BaFeF4 (Cmc21): theory against experiment

### Volume
| source | value | notes |
|---|---|---|
| r2SCAN+rVV10 | 14.79 Å³/atom | calculated |
| r2SCAN+D4 | 15 Å³/atom | calculated |
| PET-OMat-S (machine-learned potential) | 16.21 Å³/atom | calculated |
| r2SCAN+U | 15.25 Å³/atom | calculated |
| PBE | 15.82 Å³/atom | calculated |
| B3LYP | 16 Å³/atom | calculated |
| PBE+D3 | 15.42 Å³/atom | calculated |
| HSE06 | 15.55 Å³/atom | calculated |
| PBEsol | 14.8 Å³/atom | calculated |
| r2SCANh | 15.08 Å³/atom | calculated |
| HSE06+D3 | 15.06 Å³/atom | calculated |
| r2SCAN | 15.12 Å³/atom | calculated |
| LDA | 14.04 Å³/atom | calculated |
| PBE0 | 15.52 Å³/atom | calculated |
| lab | 15.33 Å³/atom | diffraction |

### Néel temperature
| source | value | notes |
|---|---|---|
| r2SCAN+U | 29 K | calculated |
| lab | 54.2 K | single crystal |
| lab | 54 K | - |

### Density
| source | value | notes |
|---|---|---|
| r2SCAN | 4.93 g/cm³ | calculated |
| r2SCAN+rVV10 | 5.04 g/cm³ | calculated |
| HSEsol | 5.02 g/cm³ | calculated |
| PBEsol | 4.975 g/cm³ | calculated |
| r2SCAN+U | 4.88 g/cm³ | calculated |
| PBE | 4.71 g/cm³ | calculated |
| HSE06 | 4.79 g/cm³ | calculated |
| lab | 4.74 g/cm³ | - |